Calculated properties

| Crystal | Space group | Case | Theory | Remark | Result | expt. |
|---|---|---|---|---|---|---|
| Zr3NbO8 | Pmm2 | - | LDA | - | density 6.442 g/cm³; mean distance to the nearest neighbour 2.060 Å; lattice constant a 3.552 Å; lattice constant b 7.095 Å; lattice constant c 5.058 Å; mean distance from the Nb site to its 4 nearest neighbours 2.034 Å | - |
| Li2CoCl4 | Cmmm | +1.6% uniaxial strain parallel to [100] | PBE0 | - | net moment 0.4 μB per atom | unstrained Li2CoCl4 (Cmmm): saturation moment per atom 0.34 μB (powder, in a saturating field, 2.5 K, SQUID magnetisation at 70 kOe) |
| PdPtSi2 | P21/m | - | PBE | - | energy of formation -0.6 eV per atom | - |
| AgNiSb2 | P-3m1 | - | PBE | - | calculated band gap 0.0 eV | - |
| HfZrTaS6 | - | sheet, +3% biaxial strain in its plane | PBE | - | density of states within about 0.2 eV of the Fermi level 0.407 states/eV per atom; energy relative to the unstrained cell 18.61 meV/atom; mean in-plane stress, positive in tension 2.589 N/m | - |
| Na2TaNbO6 | R3 | - | MACE-MPA-0 (machine-learned potential) | - | volume 12 Å³ per atom | - |
| rock-salt CsBr | Fm-3m | - | GW (G₀W₀@PBE) | - | calculated smallest direct gap 6.977 eV | CsBr (CsCl type, Pm-3m): band gap 7.3 eV (mostly low-temperature values) |
| rock salt InSb | - | under biaxial strain of +0.5% in the (001) plane | SevenNet-l3i5 (machine-learned potential) | without LO-TO splitting | top optical phonon 47 cm⁻¹ | unstrained InSb (zinc blende, F-43m): highest zone-centre phonon 180 cm⁻¹ (Raman spectroscopy) |
| stannite-type Cu2ZnGeTe4 | - | under biaxial strain of +2.4% in the (001) plane | PBE+D3(BJ) | doubtful | density of states within about 0.2 eV of the Fermi level 0.116 states/eV per atom | - |
| Ti4AlC2Bi | P-6m2 | - | PBE | - | density of states within about 0.2 eV of the Fermi level 0.440 states/eV per atom | - |
| Hg2SeTe | P3m1 | on the lattice of Cd2SeTe | Stillinger-Weber (force field) | - | shear modulus (Hill average) 16.02 GPa; Young's modulus (Hill average) 43.13 GPa; elastic constant C11 68.98 GPa; elastic constant C12 37.24 GPa; elastic constant C13 33.80 GPa; elastic constant C33 73.35 GPa | - |
| RhCuAl4 | I422 | -1% uniaxial strain parallel to [110] | MACE-MPA-0 (machine-learned potential) | - | volume 15 Å³ per atom | - |
| CrSbS3 | - | 2D form, +2.4% in-plane biaxial strain | PBEsol | - | mean distance to the nearest neighbour 2.400 Å; height between the outermost atoms 6.011 Å; shortest distance from S to its first shell of neighbours 2.205 Å; longest distance from S to its first shell of neighbours 2.642 Å | - |
| NiPS3 | C2/m | - | r2SCAN | doubtful: it includes the strain energy of another functional's geometry | energy of formation -0.4 eV per atom | - |
| Ga4Sn3Pb | I-42m | - | RPBE | - | calculated band gap 0.0 eV | - |
| AuInZr2O6 | Pmm2 | - | SevenNet-0 (machine-learned potential) | - | lowest optical phonon at the zone centre (negative if imaginary) -52.09 cm⁻¹ | - |
| MgZnGa4O8 | F-43m | under biaxial strain of +2.4% in the (110) plane | PBE | doubtful | hole mass (harmonic mean over directions) 2.019 m_e | - |
| ordered Hf0.75Ti0.25C | Pmmm | under biaxial strain of -1% in the (001) plane | PBEsol | - | lattice constant a 3.178 Å; lattice constant b 4.496 Å; lattice constant c 6.448 Å; density 11.38 g/cm³; mean distance to the nearest neighbour 2.238 Å; shortest distance from C to its first shell of neighbours 2.224 Å | - |
| tetragonal BaTiO3 | P4mm | - | LDA | - | volume 12 Å³ per atom | volume 12.81 Å³/atom (298 K, diffraction) |
| PbMoCSn | P3m1 | - | rev-vdW-DF2 | - | density 8.659 g/cm³; mean distance to the nearest neighbour 2.344 Å; lattice constant a 3.370 Å; lattice constant c 25.38 Å; mean distance from the Mo site to its first shell of neighbours 1.925 Å | - |
| MnFeAs2O6 | Cm | under biaxial strain of -0.5% in the (001) plane | PBE | - | density of states within about 0.2 eV of the Fermi level 0.321 states/eV per atom; spin polarisation near the Fermi level -52.96 %; largest spin moment on one atom 3.841 μB; energy relative to the unstrained cell 0.123 meV/atom; mean in-plane stress, positive in tension -0.390 GPa | - |
| GeSi5 | P3m1 | at a pressure of 2 GPa | GFN1-xTB (tight binding) | without LO-TO splitting | top optical phonon 464 cm⁻¹ | - |
| Mo3CrCN3 | Pm | - | SCAN | - | volume 10 Å³ per atom | - |
| RhCo3 | Cmmm | - | PBE | - | energy of formation 0.1 eV per atom | - |
| GeInSbTe4 | - | 2D form | PBE | doubtful | electron affinity 5.0 eV | - |
| wurtzite MgTe | - | - | PBEsol | - | elastic constant C33 56.17 GPa; elastic constant C44 9.86 GPa | - |
| SnGeSSe | Pmc21 | - | rev-vdW-DF2 | - | volume 24 Å³ per atom | - |
| monoclinic InSe | - | - | vdW-DF-cx | without LO-TO splitting | top optical phonon 209 cm⁻¹ | InSe (gamma (layered), R3m): highest zone-centre phonon 227 cm⁻¹ (Raman) |
| Ti2NbVO8 | Cmm2 | +1.2% uniaxial strain along [010] | PBE | - | lattice constant a 6.583 Å; lattice constant b 6.723 Å; lattice constant c 5.979 Å; density 4.613 g/cm³; mean distance to the nearest neighbour 1.935 Å; shortest distance from O to its first shell of neighbours 1.895 Å | - |
| AgCu3Ni2Sn2 | Amm2 | at 8 GPa | PBE | - | longest distance from Cu to its first shell of neighbours 2.863 Å; change in volume -5.689 % | - |
| GdAuSn | F-43m | in the ScAuSn lattice | PBEsol | - | net moment 2.3 μB per atom | - |
| TiSSe | P3m1 | - | LDA | - | density of states within about 0.2 eV of the Fermi level 0.261 states/eV per atom; mean Fermi velocity 3.923 10⁵ m/s | - |